DFT results

According to PBE0@PBE, GaAl2P3 [I-4m2] has a computed bandgap energy of 2.96 eV.
At the HSE06@PBE level, ordered Sn₀.₂₅Si₀.₇₅C [P3m1] shows a computed bandgap energy of 1.95 eV.
At the GW (G₀W₀@PBE) level, ordered Ge₀.₁₂₅Si₀.₈₇₅ [P4̄m2] (-1% biaxial strain in the (001) plane) shows a computed bandgap energy of 0.91 eV.
At the HSEsol level, Sc2Ni2N3I3 [P-6m2] shows a computed bandgap energy of 0.00 eV.
At the rSCAN level, ordered Ta₀.₅Nb₀.₅Si [R3̄m] (at 4 GPa) shows a computed bandgap energy of 0.00 eV.
At the r²SCAN level, Ba3Au2 [R-3] (at 2 GPa) shows a computed bandgap energy of 0.00 eV.
According to PBE, Ti₂Co₃Al₃ [P4̄m2] (+1.5% biaxial strain in the (001) plane) has a computed bandgap energy of 0.00 eV.
According to PBE0@PBE, Ga₃P₂N [Cc] has a computed bandgap energy of 2.61 eV.
At the PBE0 level, CdHg₅S₆ [Pm] shows a computed bandgap energy of 1.21 eV.
At the PBE level, RuCoNiSi₆ [P3m1] (-2.25% uniaxial strain along [0001]) shows a computed bandgap energy of 0.00 eV.
According to GW (G₀W₀@PBE), Ca2OsH6 [Fm-3m] has a computed bandgap energy of 4.25 eV.
According to LDA, Sc2AlN3 [Immm] (+3% biaxial strain in the (001) plane, other dimensions held) has a computed bandgap energy of 0.39 eV.
According to r²SCAN, a two-dimensional (2D) nanosheet of GeCrTe₃ has a computed bandgap energy of 0.52 eV.
According to LDA, ScGaO₃ [R32] has a computed bandgap energy of 3.54 eV.
At the LAK level, ZrGeSn2S4Se4 [P3m1] shows a computed bandgap energy of 0.25 eV.
According to HSE06, wurtzite GaSb [P63mc] has a computed bandgap energy of 0.27 eV. Experiment gives GaSb (P63mc) a band gap of 0.84 eV (nanostructure, monochromated valence EELS onset).
According to PBEsol, SrPbTi2S6 [P4/mmm] has a computed bandgap energy of 0.00 eV.
At the PW91 level, a two-dimensional (2D) nanosheet of ordered W₀.₅Mo₀.₅S₂ shows a computed bandgap energy of 1.67 eV.
According to PBE, Al2AsSb [R3m] has a computed bandgap energy of 0.37 eV.
At the TPSS level, Al₃P₂As [P3m1] (-1% uniaxial strain along [0001]) shows a computed bandgap energy of 1.66 eV.
At the PBE level, Si5C3Ge2 [Imm2] (+3% uniaxial strain along [001], other dimensions held) shows a computed bandgap energy of 0.00 eV.
At the LDA level, InGaS2 [P-6m2] shows a computed bandgap energy of 0.81 eV.
At the HSE06 level, Mg₂ZnO₃ [P3̄m1] (-1.5% uniaxial strain along [0001]) shows a computed bandgap energy of 5.04 eV.
According to HSE06, PbTi₂SnO₆ [P4/mmm] has a computed bandgap energy of 2.31 eV.
At the PBE level, SrAl₂Te₄ [I422] shows a computed bandgap energy of 1.31 eV.
At the PBE+D3(BJ) level, W2S3Se [Pmm2] (-1% uniaxial strain along [001]) shows a computed bandgap energy of 0.86 eV.
According to WC, L12 AuPd₃ has a computed bandgap energy of 0.00 eV.
At the PBE+D3(BJ) level, AlBN₂ [R3] shows a computed bandgap energy of 2.09 eV.
According to HSE06@PBE, BaBr₂ [Pnma] (on the lattice of BaI2) has a computed bandgap energy of 5.06 eV.
At the HSE06@PBE level, a two-dimensional (2D) nanosheet of ordered GaTe₀.₅Se₀.₅ shows a computed bandgap energy of 1.99 eV.
According to LDA, AlB₃P₄ [Imm2] (remark: doubtful: the gap is so narrow that the bands may be crossed or inverted) has a computed bandgap energy of 0.07 eV.
According to PBEsol, ordered Hf₀.₅Ti₀.₅N [C2/m] (+4.5% biaxial strain in the (100) plane, other dimensions held) has a computed bandgap energy of 0.00 eV.